Task: estimate the GGA-PBEsol result for hexagonal NdAgSn (#186).
Answer: calculated band gap 0.00 eV

Q: What does r²SCAN give for Ag at the Zn position (Ag_Zn) (site 1 of 2) in orthorhombic BeZn₃O₄ (#31) (1 in 12)?
A: The unit-cell edge length a is 6.298 angstrom, the unit cell dimension b is 5.299 angstrom, the c lattice constant is 5.028 angstrom, the average bond length at the dopant site (4 nearest neighbors) is 2.206 angstrom and the volume change per atom is 1.580 %.

Task: estimate the r²SCAN+D3(BJ)-ATM result for Au substituting for Sn in Ca2SnO4 (Pbam) (1 in 4).
Answer: substitutional energy 5.98 eV

Q: What does HSE give for a neutral Hf vacancy in half-Heusler HfRhAs (F-43m) (24-atom cell)?
A: The calculated widest band gap in the vicinity of the Fermi level is 0.438 eV and the calculated electronic gap between occupied and empty levels is 0.000 eV.

Task: estimate the r²SCAN result for Hg substituting for Zn (site 1 of 4) in BeZn7Te8 (Amm2) (1 in 14).
Answer: substitutional energy 0.87 eV

Task: estimate the r²SCAN result for monoclinic CaCrF₅ (#15).
Answer: maximum site-projected spin moment 2.840 μ_B

Q: What does HSE give for Te at the As position (Te_As) in orthorhombic GaAlPAs (#25) (10% Te)?
A: The calculated widest band gap in the vicinity of the Fermi level is 1.750 eV and the calculated electronic gap between occupied and empty levels is 0.000 eV.

Task: estimate the r²SCAN+D3(BJ) result for the cubic ScPdAuZn(110) surface (#216) (9.0 Å film).
Answer: calculated band gap 0.00 eV

Q: What does MS0 give for a (010) slab of orthorhombic rubidium tin trichloride (RbSnCl₃) (#38) (11.4 Å film) (remark: doubtful: it includes the strain energy of another functional's geometry)?
A: The surface formation energy is 0.01 J/m².

Q: What does r²SCAN give for SrPtGa (P-6m2)?
A: The density of states N(E) averaged over approximately E_F ± 0.4 eV is 0.602 states/eV per atom.

Q: What does PBEsol+DMFT give for Ni4Au3 (I4/mmm)?
A: The largest paramagnetic-state d-shell local moment at long times is 0.393 μ_B, the maximum instantaneous local moment of a d shell is 1.026 μ_B and the quasiparticle mass renormalisation is 2.595.

Q: What does sX-LDA give for a (110) slab of tetragonal lithium oxide (Li₂O) (#136) (9.1 Å film)?
A: The calculated band gap is 3.30 eV.
In the lab, bulk Li2O (Fm-3m) shows an optical gap of 6.6 eV (optical absorption).

Q: What does r²SCAN give for La at the Zr position (La_Zr) in orthorhombic zirconium tungstate (ZrW₂O₈) (#31) (1 in 4)?
A: The unit-cell edge length a is 6.049 angstrom, the unit cell dimension b is 7.307 angstrom, the c lattice constant is 9.307 angstrom, the average bond length at the dopant site (6 nearest neighbors) is 2.378 angstrom and the volume change per atom is 3.248 %.

Q: What does SCAN give for trigonal BaIrPtO₆ (#149) (remark: doubtful: it includes the strain energy of another functional's geometry)?
A: The ΔH_f is -1.35 eV per atom.

Q: What does r²SCAN give for a neutral Al-on-Sc antisite in Sc2Cu3Al (P63/mmc) (36-atom cell)?
A: The density of states N(E) averaged over approximately E_F ± 0.4 eV is 0.608 states/eV per atom.

Q: What does GGA-PBEsol give for TiAuZn2 (Fm-3m)?
A: The density of states N(E) averaged over approximately E_F ± 0.2 eV is 0.764 states/eV per atom, the average band velocity magnitude at E_F is 2.677 10⁵ m/s, the G_VRH is 45.59 GPa, the E_VRH is 123.6 GPa, the C11 is 168.5 GPa and the C12 is 129.3 GPa.

Q: What does GGA-PBEsol give for monoclinic Pd₂AgCu₉Sn₄ (#6)?
A: The density of states N(E) averaged over approximately E_F ± 0.4 eV is 0.299 states/eV per atom.

Q: What does PBEsol+U give for Fe substituting for P in Ag3PSe4 (Pmn21) (1 in 4) (remark: doubtful: the moment doesn't fit the electron count, so bands are partly filled on this k-mesh)?
A: The total spin magnetic moment of the cell is 3.448 μ_B and the maximum site-projected spin moment is 3.574 μ_B.

Q: What does HSE give for Al at the Zn position (Al_Zn) in tetragonal Rh₂NiZn₄ (#139) (1 in 16)?
A: The density of states N(E) averaged over approximately E_F ± 0.4 eV is 0.151 states/eV per atom.

Task: estimate the r²SCAN result for a slab model of the (0001) surface of Ti₃Mo₂ (about 9 Å thick ({111} on the underlying cubic axes)).
Answer: density of states N(E) averaged over approximately E_F ± 0.2 eV 1.281 states/eV per atom

Q: What does r²SCAN+rVV10 give for Zn at the Al position (Zn_Al) in cubic TaRuCoAl (#216) (1 in 8)?
A: The substitutional energy is 1.08 eV.

Q: What does PET-OMat-S (machine-learned potential) give for rhombohedral Rh₂NiAl₄ (#166)?
A: The ΔH_f is -0.81 eV per atom.

Task: estimate the SCAN+rVV10 result for a neutral vacant Hf site (Vac_Hf) (3-fold site) in monoclinic Hf₄ZnN₂ (#11) (28-atom cell).
Answer: density of states N(E) averaged over approximately E_F ± 0.4 eV 0.387 states/eV per atom

Task: estimate the optB86b-vdW result for rhombohedral Ba₂SrSi₃O₉ (#166) (remark: doubtful: it includes the strain energy of another functional's geometry).
Answer: energy of mixing ΔE_mix (reference states: BaSiO₃ and SrSiO₃, both in space group R3̄m) 11.15 meV atom⁻¹